In the lab, Bi2Se3 (R-3m) shows a volume of 28.38 Å³/atom (diffraction). When alpha-Bi$_2$Se$_3$ is calculated with r2SCAN+D4, the mean atomic volume is 29 Å^3/atom.
We ran r2SCAN+rVV10 on ZrTaSi2 [P4/mmm] and found that its mean atomic volume is 18 Å^3/atom.